{"compound": "Ti3S", "space_group": "No. 63", "method": "DFT-r2SCAN", "volume [A^3/atom]": 15.0}
{"compound": "SrI2", "space_group": "Pbca", "method": "HSE06+D3", "volume [A^3/atom]": 39.2, "measured": "volume = 41.45 Å³/atom (diffraction)"}
{"compound": "InSe3", "space_group": "No. 1", "method": "HSE06+D3", "volume [A^3/atom]": 27.4}
{"compound": "Hg3PtCs", "space_group": "No. 221", "method": "DFT-r2SCAN", "volume [A^3/atom]": 30.9}